First-principles data

vdW-DF2 gives SrCa3S4 (P4/mmm) (+1.5% uniaxial strain along [110]) an atomic volume of 26.1 Å^3/atom.

MS0 gives TiSi4C5 (I-4) (+3.6% biaxial strain in the (001) plane) an atomic volume of 11.3 Å^3/atom.

HSE12s gives Mg2HgSeTe2 (Cm) an atomic volume of 31.7 Å^3/atom.

r²SCAN predicts that Cu4Ta3NbO12 (C2) has an atomic volume of 13.8 Å^3/atom.

r²SCAN predicts that zinc orthostannate (Imma) has an atomic volume of 11.7 Å^3/atom.

r²SCAN+D3(BJ) gives Pd4S (P-421c) (+2% uniaxial strain along [110]) an atomic volume of 14.7 Å^3/atom.

PBEsol gives Nb3B4 (Immm) (-0.8% biaxial strain in the (100) plane) an atomic volume of 10.2 Å^3/atom. In the lab, unstrained Nb3B4 (Immm) shows a volume of 10.97 Å³/atom (diffraction).

r²SCAN+D3(BJ) gives AuC2N3 (Cmcm) (+2.4% biaxial strain in the (001) plane) an atomic volume of 14.3 Å^3/atom.

SevenNet-l3i5 (machine-learned potential) gives Zr6AgAuZn4 (I4/mmm) (remark: doubtful: it relaxed to a cell whose proportions differ from the given one's by over 8%) an atomic volume of 19.3 Å^3/atom.

LDA predicts that L11 PtCu (R-3m) has an atomic volume of 13.0 Å^3/atom.

r²SCAN predicts that MgHg3SeTe3 (R3m) (+0.8% biaxial strain in the (0001) plane) has an atomic volume of 33.9 Å^3/atom.

MS1 predicts that RuPtO4 (Cmmm) (-1.2% biaxial strain in the (001) plane) has an atomic volume of 10.6 Å^3/atom.

HSE06 predicts that SrNbNO2 (P4mm) has an atomic volume of 14.1 Å^3/atom.

HSEsol predicts that Na3O4F (I4/mmm) has an atomic volume of 11.6 Å^3/atom.

MS-B86bl predicts that discandium carbide (Pnnm) has an atomic volume of 17.4 Å^3/atom.

vdW-DF-C09 predicts that NaBiSeTe (R3m) has an atomic volume of 29.4 Å^3/atom.

HSE06 gives NbRh3 (Pm-3m) (-2% biaxial strain in the (111) plane) an atomic volume of 13.8 Å^3/atom. As measured, unstrained NbRh3 (Pm-3m) has a volume of 14.43 Å³/atom (diffraction).

PBEsol gives Au2InAg2Sb (P-4m2) an atomic volume of 21.8 Å^3/atom.

MACE-MPA-0+D3(BJ) (machine-learned potential) gives LiScNiGe (F-43m) an atomic volume of 13.2 Å^3/atom.

r²SCAN+rVV10 predicts that LaNi4Ge (Cmmm) has an atomic volume of 14.4 Å^3/atom.

GFN1-xTB (tight binding) gives CV2 (P-3m1) (+1.2% uniaxial strain along [11-20]) an atomic volume of 10.8 Å^3/atom. In experiments on unstrained CV2 (Pbcn), the volume is 10.99 Å³/atom (diffraction).

HSE06 predicts that A15 V3Sn (-0.5% biaxial strain in the (001) plane) has an atomic volume of 14.7 Å^3/atom. Measurements on unstrained V3Sn (Pm-3n) find a volume of 15.44 Å³/atom (diffraction).

rMS-RPBEl predicts that MnRh4 (I4/m) (remark: not the ground state) has an atomic volume of 13.7 Å^3/atom.

PBEsol predicts that Fe2CrCSn (P4/mmm) has an atomic volume of 11.3 Å^3/atom.